First-principles data

PET-OMAD-S (machine-learned potential) run on cubic PdTe [Fm-3m] finished: volume = 21 Å³/atom; vs experimental value: PdTe (P63/mmc): volume 21.17 Å³/atom (diffraction)
r2SCAN run on Ni5GaP [P4/mmm] finished: energy of formation = -0.4 eV/atom
r2SCAN run on rhombohedral VZrCN [R3m], +0.5% [0001] uniaxial strain finished: lattice constant a = 3.115 Å, lattice constant c = 15.24 Å, density = 6.538 g/cm³, mean distance to the nearest neighbour = 2.163 Å, shortest distance from V to its first shell of neighbours = 2.106 Å, longest distance from V to its first shell of neighbours = 2.177 Å
SevenNet-0 (machine-learned potential) run on rock-salt CsCl [Fm-3m] finished: volume = 43 Å³/atom; vs experimental value: volume 43.24 Å³/atom (diffraction)
r2SCAN run on L21 CeAu₂In finished: energy of formation = -0.7 eV/atom
PBEsol+DMFT run on orthorhombic ZrNbCN [Pmma], +0.5% (001) biaxial strain finished: largest lasting moment of a d shell in the paramagnet = 0.079 μB, largest instantaneous moment of a d shell = 1.646 μB, mass enhancement of the quasiparticles = 1.041
rev-vdW-DF2 run on orthorhombic InGeTe₄ [Cmc2₁], at 1.5 GPa finished: volume = 29 Å³/atom
DD-r²SCANH run on tetragonal CsNa₂VO₄ [I-42m] finished: calculated band gap = 7.1 eV